DFT results

| crystal | space group | system | theory | remark | volume [Å³/atom] | experiment |
|---|---|---|---|---|---|---|
| intermetallic MoMn₂Al₅ | I4/mmm | -3% uniaxial strain along [100] | HSEsol | doubtful | 14.3 | - |
| Mo₃Se₄Te₂ | Cm | at 4.5 GPa | rev-vdW-DF2 | - | 20.6 | - |
| intermetallic Ta₂NbAl₅ | I4/mmm | - | r²SCAN | - | 16.2 | - |
| Zr₂IClBr₄ | Cm | - | HSE06+D3 | - | 34.2 | - |
| NbPt3 | I4/mmm | - | SOGGA | - | 15.2 | NbPt3 (P21/m): volume 15.35 Å³/atom (diffraction) |
| indium gallium telluride In₅GaTe₈ | I4̄ | at 2 GPa | PBEsol | - | 28.3 | - |
| Ni8N | Fm-3m | +0.5% uniaxial strain along [001] | MACE-MPA-0 (machine-learned potential) | - | 10.4 | - |
| Fe₄As₃PSe₄ | P1̄ | P-1 order with 50% unlike pairs | MACE-MPA-0 (machine-learned potential) | - | 15.4 | - |
| alpha-magnesium pyrovanadate | - | -3% uniaxial strain along [010] | HSE06 | - | 11.6 | unstrained Mg2V2O7 (P21/c): volume 11.74 Å³/atom (diffraction) |
| Na3PSe4 | Pmn21 | - | PBEsol | - | 29.6 | - |
| Al2PbZrO6 | R3 | R3 order with 54% unlike pairs | SevenNet-l3i5 (machine-learned potential) | - | 11.5 | - |
| chromium antimonate | Cmmm | - | LDA | - | 10.7 | - |
| CaPdSe₂O₆ | C2/c | - | HSE06 | - | 15.0 | - |
| HgBe₄S₂Te₃ | R3m | - | r²SCAN | - | 21.4 | - |
| intermetallic TiPt₇ | I4/mmm | -0.5% biaxial strain in the (001) plane | GFN1-xTB (tight binding) | - | 16.8 | - |
| intermetallic VRu₃ | Pm3̄m | - | optB88-vdW | - | 13.9 | - |
| Ca₃GeSe₄ | P4/mmm | - | MACE-MPA-0 (machine-learned potential) | - | 25.8 | - |
| InAlPBi | P3m1 | - | PBEsol | - | 28.0 | - |
| PO₂ | Im3̄ | - | r2SCAN+D3(BJ) | - | 14.3 | - |
| SrPbGeSe₄ | Ama2 | - | r2SCAN+rVV10 | - | 28.4 | - |
| titanium vanadium oxide TiVO₄ | I4₁md | - | PBEsol | - | 10.0 | - |
| intermetallic MoRu₅CoAl₅ | I4̄m2 | - | PET-OMat-S (machine-learned potential) | - | 13.5 | - |
| Ti2Fe2In | P4/mbm | - | r²SCAN | doubtful | 15.6 | - |
| chalcopyrite silver aluminum disulfide | - | - | PET-OMat-S (machine-learned potential) | - | 21.6 | volume 20.80 Å³/atom (diffraction) |